Calculated properties

At the r²SCAN level, AgCrTeF2 (space group #123) (spins parallel) shows a density of states N(E) averaged over approximately EF ± 0.4 eV of 0.208 states/eV per atom, a spin polarisation in the vicinity of the Fermi level of 57.51 % and a largest atomic spin magnetic moment of 3.352 Bohr magnetons.
According to r²SCAN, V2NiRu7Si6 (vanadium nickel ruthenium silicide) (space group #42) (-2.25% biaxial strain in the (001) plane) has a density of states N(E) averaged over approximately EF ± 0.4 eV of 0.494 states/eV per atom, a strain energy per atom of 19.00 meV/atom and an average in-plane stress (σxx + σyy)/2 (tensile > 0) of -10.23 GPa.
According to GGA-PBEsol, ordered Y2Si0.5Ge0.5Te (space group #74) (Imma order with 62% unlike pairs) has a density of states N(E) averaged over approximately EF ± 0.4 eV of 0.301 states/eV per atom and an energy per atom referenced to the P2/m atomic arrangement of 36.14 meV/atom.
According to rVV10, ordered PtS0.25Se1.5Te0.25 (space group #156) has a density of states N(E) averaged over approximately EF ± 0.4 eV of 0.323 states/eV per atom, a shear modulus (VRH average) of 30.19 GPa, a Young's modulus (Voigt–Reuss–Hill average) of 76.29 GPa, an elastic stiffness coefficient c11 of 155.5 GPa, an elastic stiffness coefficient c12 of 52.86 GPa and an elastic stiffness coefficient c13 of 35.32 GPa.
At the r²SCAN+rVV10 level, Ba3Sr2CaPd3Ag3 (space group #5) (+1% biaxial strain in the (100) plane) shows a density of states N(E) averaged over approximately EF ± 0.4 eV of 0.482 states/eV per atom, a strain energy per atom of 1.228 meV/atom and an average in-plane stress (σxx + σyy)/2 (tensile > 0) of 0.640 GPa.
At the r²SCAN level, TaTiNbW4Cr (space group #166) (R-3m order with 100% unlike pairs) shows a density of states N(E) averaged over approximately EF ± 0.4 eV of 0.838 states/eV per atom and an energy per atom referenced to the R3m atomic arrangement of -0.314 meV/atom.
At the r²SCAN+D3(BJ) level, ZrSnPtSe3Te3 (space group #8) (+0.8% biaxial strain in the (100) plane) shows a density of states N(E) averaged over approximately EF ± 0.4 eV of 0.186 states/eV per atom, a strain energy per atom of 1.120 meV/atom and an average in-plane stress (σxx + σyy)/2 (tensile > 0) of 0.874 GPa.
According to r²SCAN, Zr2Ti5C3N4 (space group #160) (+1.2% biaxial strain in the (0001) plane) has a density of states N(E) averaged over approximately EF ± 0.4 eV of 0.314 states/eV per atom, a strain energy per atom of 4.900 meV/atom and an average in-plane stress (σxx + σyy)/2 (tensile > 0) of 6.314 GPa.
According to GGA-PBEsol, intermetallic NpAlGa (space group #191) has a density of states N(E) averaged over approximately EF ± 0.4 eV of 1.593 states/eV per atom, a spin polarisation in the vicinity of the Fermi level of 38.61 % and a largest atomic spin magnetic moment of 3.293 Bohr magnetons.
At the GGA-PBEsol level, Sb2AsTe (space group #12) (+1.5% shear strain between [010] and [100]) shows a density of states N(E) averaged over approximately EF ± 0.4 eV of 0.556 states/eV per atom, a strain energy per atom of 0.535 meV/atom and a shear stress of 0.360 GPa.
According to GGA-PBEsol, Ta3O8 (tantalum oxide) (space group #51) (+0.75% uniaxial strain along [010]) has a density of states N(E) averaged over approximately EF ± 0.4 eV of 0.430 states/eV per atom, a strain energy per atom of 1.433 meV/atom and a uniaxial stress σ (positive in tension) of 4.415 GPa.
At the r²SCAN level, ordered In0.625Ga0.375As (space group #12) (remark: doubtful) shows a density of states N(E) averaged over approximately EF ± 0.4 eV of 0.459 states/eV per atom.
According to GGA-PBEsol, CaCu4SbAs (space group Cmmm) (at 12 GPa) has a density of states N(E) averaged over approximately EF ± 0.4 eV of 0.228 states/eV per atom.
According to GGA-PBEsol, Sr2PtAuZn12 (space group I4/mmm) has a density of states N(E) averaged over approximately EF ± 0.4 eV of 0.443 states/eV per atom.
At the optB88-vdW level, Au5NiAs (gold nickel arsenide) (space group #123) shows a density of states N(E) averaged over approximately EF ± 0.4 eV of 0.692 states/eV per atom.
According to r²SCAN, intermetallic Fe2Co3Zn (space group #164) has a density of states N(E) averaged over approximately EF ± 0.4 eV of 0.537 states/eV per atom, a spin polarisation in the vicinity of the Fermi level of -43.31 % and a largest atomic spin magnetic moment of 2.873 Bohr magnetons.
According to GGA-PBEsol, MgNi2Te3 (space group P6322) (+1.6% biaxial strain in the (0001) plane, other dimensions held) has a density of states N(E) averaged over approximately EF ± 0.4 eV of 0.618 states/eV per atom, a strain energy per atom of 5.844 meV/atom and an average in-plane stress (σxx + σyy)/2 (tensile > 0) of 2.836 GPa.
At the PBEsol+SOC level, UPd2Si2 (uranium palladium silicide) (space group #139) shows a density of states N(E) averaged over approximately EF ± 0.4 eV of 1.373 states/eV per atom, a largest atomic spin magnetic moment of 1.607 Bohr magnetons and a maximum magnitude of the site-projected orbital moment of 2.318 Bohr magnetons. Experiment gives it an ordered moment of 2.2 μB (for U, give or take 0.1, at 5 K, by neutron diffraction, on a single crystal).
At the r²SCAN level, Hf3Pt4Ge4 (hafnium platinum germanide) (space group #71) shows a density of states N(E) averaged over approximately EF ± 0.4 eV of 0.280 states/eV per atom.
According to PBEsol+SOC, LuCu6Se8 (space group Fm-3m) has a density of states N(E) averaged over approximately EF ± 0.4 eV of 0.333 states/eV per atom.
At the r²SCAN+rVV10 level, intermetallic Ti4CoIr8Al3 (space group #123) (at 8 GPa) shows a density of states N(E) averaged over approximately EF ± 0.4 eV of 0.575 states/eV per atom, a spin polarisation in the vicinity of the Fermi level of -14.94 % and a largest atomic spin magnetic moment of 2.210 Bohr magnetons.
According to GGA-PBEsol, Nb2MoAl12 (space group Cm) (+1% uniaxial strain along [010]) has a density of states N(E) averaged over approximately EF ± 0.4 eV of 0.458 states/eV per atom, a strain energy per atom of 0.880 meV/atom and a uniaxial stress σ (positive in tension) of 1.843 GPa.
According to r²SCAN, MnPd8 (space group I4/mmm) (spins alternating (001) planes) has a density of states N(E) averaged over approximately EF ± 0.4 eV of 1.133 states/eV per atom and a largest atomic spin magnetic moment of 4.284 Bohr magnetons.
At the MS1 level, Ti2TaNbCo12 (space group P4/mmm) (-0.8% uniaxial strain along [100]) shows a density of states N(E) averaged over approximately EF ± 0.4 eV of 0.634 states/eV per atom.